Computed values

C4H12Br4FeP (No. 216); r²SCAN+D3(BJ); lowest optical phonon at the zone centre (negative if imaginary) 35.83 cm⁻¹
MgZnO2 (Pna21); DFT (LDA); energy of formation -2.19 eV/atom
Au4TeSeS6 (P1), on the lattice of Ag4TeSeS6; DFT (LDA); computed smallest direct gap 1.001 eV
W-Pt compound WPt5 (No. 123), at 10 GPa; DFT (r2SCAN); density of states within about 0.2 eV of the Fermi level 1.093 states/eV per atom
Rh-Au-Mg compound Rh4AuMg3 (No. 141), at 2.5 GPa; PET-OMAD-S (machine-learned potential); volume 14.5 Å³/atom
Ti-Co compound Ti5Co (No. 123); DFT-PBEsol; elastic constant C13 109.0 GPa; elastic constant C33 153.9 GPa; elastic constant C44 69.31 GPa; largest spin moment on one atom 0.341 μB; Poisson's ratio (Hill average) 0.328; longitudinal speed of sound in a polycrystal 6.081 km/s
magnesium beryllium cadmium sulfide MgBeCd4S6 (No. 8); r²SCANh; computed band gap 2.94 eV
Fe-Al compound Fe8Al (No. 139); PET-OMat-S (machine-learned potential); elastic constant C44 107.8 GPa; Poisson's ratio (Hill average) 0.259; longitudinal speed of sound in a polycrystal 5.640 km/s; transverse speed of sound in a polycrystal 3.215 km/s; elastic Debye temperature 470.1 K
Hg4Zn4S7Se (No. 156); r²SCAN+rVV10; computed smallest direct gap 0.434 eV
C4H10Se (No. 1); DFT (LDA); hole mass (harmonic mean over directions) 4.532 m_e
Ta-Mn-Ni compound Ta2MnNi (No. 123); DFT (r2SCAN); energy of formation -0.07 eV/atom
ZrPt2SSe5 (No. 156); DFT (LDA) (remark: doubtful: it includes the strain energy of another functional's geometry); energy of formation -0.72 eV/atom
MgCdCoAs2O8 (No. 1), biaxially strained by +1.6% in the (001) plane; DFT (r2SCAN) (remark: doubtful); hole mass (harmonic mean over directions) 5.489 m_e
vanadium tantalum cobalt silicide VTaCoSi2 (No. 119), same cell size and shape as ZrTaCoSi2; MS0; net moment 0.81 μB/atom
Ti-Nb compound TiNb2 (No. 63), biaxially strained by -2% in the (100) plane; r²SCAN+SOC; density of states within about 0.2 eV of the Fermi level 1.356 states/eV per atom
TiFeAs (P-62m); PET-OMat-S (machine-learned potential); volume 13.6 Å³/atom
Cd3Be2Se4Te (R3m); HISS+SOC; computed band gap 0.92 eV
Fe3CoPt2Ni2 (Pmmm), +1.5% uniaxial strain along [100]; DFT-PBEsol; longest distance from Fe to its first shell of neighbours 2.603 Å; mean transverse strain -0.539 %
ScInGe (Cmcm); DFT-PBEsol; bulk modulus 77 GPa
gallium indium aluminum nitride GaIn3AlN5 (No. 160); SevenNet-0 (machine-learned potential) (remark: without LO-TO splitting); top optical phonon 679 cm-1
orthorhombic LaInO3 (No. 62); DFT (r2SCAN); lattice constant a 5.957 Å; lattice constant b 8.257 Å; lattice constant c 5.736 Å; density 7.103 g/cm³; mean distance to the nearest neighbour 2.212 Å; shortest distance from La to its first shell of neighbours 2.377 Å; vs observed: a = 5.941, b = 8.219, c = 5.725 Å (orthorhombic perovskite, single crystal, Pnma setting, on the paper's own axes)
NiAgCu2 (P2/m), +2% biaxial strain in the (100) plane, other dimensions held; HSE12s; computed band gap 0.00 eV
GaSb5Te9 (No. 156); r²SCAN+D3(BJ); volume 31.7 Å³/atom
BaSrAgSb (F-43m); DFT-PBEsol (remark: without LO-TO splitting); top optical phonon 104 cm-1
In3Ga3AsSb5 (No. 25); DFT-PBEsol; volume 24.2 Å³/atom
barium lanthanum niobium oxide Ba2LaNbO6 (No. 12); SevenNet-0+D3(BJ) (machine-learned potential); volume 16.4 Å³/atom; vs observed: volume 16.10 Å³/atom (diffraction)
C6H8N2S2 (No. 14), at 4.5 GPa; r²SCAN+D3(BJ); volume 8.6 Å³/atom
iron thallium nitride Fe7TlN2 (No. 123); SOGGA; density of states within about 0.2 eV of the Fermi level 0.924 states/eV per atom; spin polarisation near the Fermi level -44.91 %; largest spin moment on one atom 2.794 μB
SrScAuSe3 (P21/m); MS1; computed band gap 0.00 eV
Fe-Pt-Ni compound Fe6PtNi (No. 123), ordering with P4/mmm symmetry, 67% of pairs unlike; DFT-PBEsol; volume 11.8 Å³/atom
W3NP (I4/mcm); MACE-MPA-0 (machine-learned potential); lowest optical phonon at the zone centre (negative if imaginary) -51.30 cm⁻¹
Co-Ga-Sn compound Co2Ga2Sn (No. 164); hybrid DFT (HSE06); bulk modulus 148 GPa